Simulation summary

| compound | space group | case | lab value | functional | remark | result |
|---|---|---|---|---|---|---|
| CdSeTeZn | R3m | - | - | HSE06 | - | calculated smallest direct gap 0.925 eV |
| Li2O2Zn | P21/c | - | - | PW91 | - | CBM effective mass 0.49 m₀ |
| NaCl-type SeY | - | biaxially strained by +1.2% in the (001) plane | - | LDA | without LO-TO splitting | highest Γ-point phonon frequency 226 cm⁻¹ |
| cubic perovskite KO3Ta | - | biaxially strained by -2% in the (001) plane | - | PET-OMat-S (machine-learned potential) | - | E(ε) − E(0) 15.94 meV atom⁻¹; mean in-plane stress (negative in compression) -10.28 GPa |
| Sc3AlN4 | R-3m | - | - | r2SCAN | - | volume 10.6 Å³ per atom |
| orthorhombic tridymite (O2Si) | C2221 | - | O2Si (P42/mnm): optical gap = 8.75 eV (single crystal, 290 K, optical absorption threshold) | PBE0@PBE | - | calculated smallest direct gap 8.273 eV |
| Ag2Co3Cu | P3m1 | - | - | PBE | - | volume 13.5 Å³ per atom |
| Ruddlesden-Popper O4Sr2Zr | - | - | - | PBEsol | - | volume 15.3 Å³ per atom |
| Cu2FN | P-4m2 | at 5 GPa | - | PBEsol | - | average DOS within approximately ±0.2 eV of the Fermi level 0.308 states/eV per atom; average band velocity magnitude at E_F 3.622 10⁵ m/s |
| Ni2InBi | P4mm | at 8 GPa | - | r2SCAN | - | average DOS within approximately ±0.2 eV of the Fermi level 0.383 states/eV per atom; average band velocity magnitude at E_F 5.760 10⁵ m/s |
| HfO4Si | P-6m2 | biaxially strained by -3% in the (0001) plane | unstrained HfO4Si (amorphous): band gap = 6.0 eV | HSE06@PBE | - | calculated bandgap energy 6.17 eV |
| ordered In0.75Ga0.25As | R3m | +2.4% uniaxial deformation along [0001] | - | PET-OMAD-S (machine-learned potential) | - | E(ε) − E(0) 4.358 meV atom⁻¹; σ (uniaxial, tension positive) 2.154 GPa |
| Tl3AsS3 | R3m | +2% biaxial strain in the (11-20) plane, other dimensions held | - | rSCAN | - | CBM effective mass 0.38 m₀ |
| MoTe2 | P21/m | +3% biaxial strain in the (001) plane, other dimensions held | - | PBE+D3(BJ) | - | average nearest-neighbor distance 2.743 Å; shortest bond length from Te to its first coordination sphere 2.704 Å; d_max from Te to its first coordination shell 2.857 Å |
| AgAsSe2 | R-3m | - | a = 3.915, c = 20.376 Å (diffraction) | r2SCAN | - | cell length a 3.893 Å; c-axis length 19.59 Å; volumetric mass density 6.601 g cm⁻³; average nearest-neighbor distance 2.753 Å; shortest bond length from As to its first coordination sphere 2.728 Å; d_max from As to its first coordination shell 2.728 Å |
| W3Mo5N8 | Cm | +0.5% uniaxial strain along [001] | - | PBE | - | cell length a 9.929 Å; cell parameter along the b axis 5.737 Å; c-axis length 5.736 Å; volumetric mass density 11.62 g cm⁻³; average nearest-neighbor distance 2.167 Å; shortest bond length from Mo to its first coordination sphere 2.151 Å |
| ordered Sr0.5Ca0.5F2 | R-3m | - | - | PBE | - | ΔE_f -4.06 eV/atom |
| ordered Si0.5Ge0.2Sn0.3 | Cm | - | - | PBEsol | - | volume 24.2 Å³ per atom |
| GeMoSi5W2 | I4mm | - | - | PBEsol | - | cell length a 3.217 Å; c-axis length 23.66 Å; volumetric mass density 9.177 g cm⁻³; average nearest-neighbor distance 2.598 Å |
| Cd2MgO4Zn | Cm | - | - | PBEsol | - | volumetric mass density 5.621 g cm⁻³; average nearest-neighbor distance 2.021 Å; cell length a 12.69 Å; cell parameter along the b axis 3.394 Å; c-axis length 5.849 Å; lattice parameter β (conventional cell) 117.4 degrees |
| InO7VY2 | Cm | - | - | PBEsol | - | calculated bandgap energy 3.19 eV |
| GeN8Si4Sn | Pm | - | - | revPBE | doubtful: it includes the strain energy of another functional's geometry | ΔE_f -0.39 eV/atom |
| TiNb2TaSi4 | Pmm2 | -1% uniaxial strain along [100] | - | PBEsol | - | volume 15.3 Å³ per atom |
| ordered Hf0.25Ti0.75O2 | C2/m | - | - | PBEsol | doubtful | CBM effective mass 0.95 m₀ |